FePd (space group R-3m), -3% biaxial strain in the (10-10) plane by PET-OMat-S (machine-learned potential) -> average volume per atom 13 Å³ per atom
In3AlP4 (space group Pmm2) by PET-OMAD-S+D3(BJ) (machine-learned potential) -> bulk modulus B0 74 GPa
niobium diselenide (NbSe₂), 2D sheet, +1.5% biaxial strain in its plane by DFT-PBE -> D(E) averaged from about 0.2 eV below to about 0.2 eV above EF 0.943 states/eV per atom, strain energy 5.418 meV per atom, avg. in-plane σ2D (tension > 0) 1.703 N/m
Hf₄CN₃ (space group Pmmm), +1.2% uniaxial strain along [001] by DFT-PBE -> D(E) averaged from about 0.2 eV below to about 0.2 eV above EF 0.286 states/eV per atom, strain energy 2.008 meV per atom, uniaxial tensile stress (negative in compression) 4.562 GPa
heazlewoodite (trinickel disulfide), -0.8% uniaxial strain along [11-20] by PET-OMAD-S (machine-learned potential) -> average volume per atom 13 Å³ per atom; vs measured: unstrained Ni3S2 (R32): volume = 13.50 Å³/atom (diffraction)
vanadium monoxide (VO) (space group I4/mmm), at 2 GPa by DFT-PBE -> D(E) averaged from about 0.4 eV below to about 0.4 eV above EF 0.570 states/eV per atom, highest spin magnetic moment among all atomic sites 1.726 Bohr magnetons
chalcopyrite silver aluminium selenide (space group I4̄2d), on the lattice of AgGaSe2 by DFT-HSE06 -> theoretical bandgap energy 2.1 eV; vs measured: unstrained AgAlSe2 (chalcopyrite, I-42d): band gap = 2.55 eV
ferruccite (sodium fluoroborate) (space group Cmcm), +3.6% shear strain between [010] and [001] by DFT-PBEsol -> CBM effective mass 0.64 m_0
HfTaSi₂ (space group Pmmm) by DFT-PBE -> average volume per atom 17 Å³ per atom
TiTa (space group Pmmn) by DFT-PBE -> D(E) averaged from about 0.4 eV below to about 0.4 eV above EF 1.256 states/eV per atom
CdPbSSe (space group R3m) by PET-OMat-S+D3(BJ) (machine-learned potential) -> formation energy per atom -0.5 eV/atom
Fe₄Co₈Ga₃Si (space group R3̄m) by DFT-PBE -> unit-cell parameter a 4.028 Å, unit-cell parameter c 39.51 Å